Experiment gives BaZnO2 (P3121) a volume of 16.84 Å³/atom (diffraction). PBEsol gives barium zinc oxide (Cmcm) a volume per atom of 15.1 A^3/atom.
LDA gives CdZn2S3 (Cc) (at 4 GPa) a calculated band gap of 2.01 eV.
rVV10 gives AgZn2BO4 (I-42m) (remark: doubtful: it includes the strain energy of another functional's geometry) an enthalpy of formation of -1.59 eV/atom.
MACE-MPA-0 (machine-learned potential) gives AgCuMgSnTe4 (I-4) (-2% uniaxial strain along [001]) (remark: without LO-TO splitting) a highest Γ-point phonon frequency of 223 cm^-1.
HSE06 predicts that Ga2Al3As5 (C2) has a calculated lowest direct band-gap energy E_dir of 2.280 eV.
PET-OMat-S (machine-learned potential) gives AgCu2Ti (I-4m2) a volume per atom of 14.5 A^3/atom.
As measured, Al2S3 (P61) has a formation enthalpy of -724 kJ/mol (single crystal, 298 K). r2SCAN+rVV10 gives Al2S3 (Cc) an enthalpy of formation of -1.31 eV/atom.
LDA predicts that Lu2SSe2 (Immm) has an effective mass of electrons of 0.30 mₑ.
In the lab, Ta (Im-3m) shows a volume of 18.06 Å³/atom (diffraction). PET-OMat-S (machine-learned potential) predicts that elemental tantalum (Im-3m) has a volume per atom of 18.3 A^3/atom.
HSE06 gives calcium metastannate (R-3) a lowest optical phonon frequency at Γ (imaginary shown as negative) of 158.3 cm^-1.
rVV10 predicts that PtGeSe2Te2 (P-1) has a vt (polycrystal) of 1.647 km/s and a Debye temperature ΘD from the average sound velocity of 187.7 K.
LDA predicts that Sc2CuPd (Fm-3m) has a near-Fermi-level density of states (DOS, window half-width ≈ 0.2 eV) of 0.727 states/eV per atom and an average Fermi velocity of 4.789 10⁵ m/s.
r2SCAN predicts that PbGeO4 (I4_1md) has an enthalpy of formation of -1.29 eV/atom.
In the lab, unstrained BaO2 (I4/mmm) shows a highest zone-centre phonon of 843 cm⁻¹ (powder, Raman). PBEsol predicts that tetragonal barium dioxide (-2% uniaxial strain parallel to [100]) (remark: without LO-TO splitting) has a highest Γ-point phonon frequency of 919 cm^-1.
PBEsol predicts that YGe2NbO8 (I-4) (lattice parameters set to ScGe2NbO8 values) has a calculated lowest direct band-gap energy E_dir of 3.080 eV.
r2SCAN gives LaPt2Sn2 (I4/mmm) a cell length a of 4.609 Å, a unit-cell edge length c of 10.75 Å, a ρ_calc of 11.15 g/cm^3 and a mean NN distance of 2.841 Å.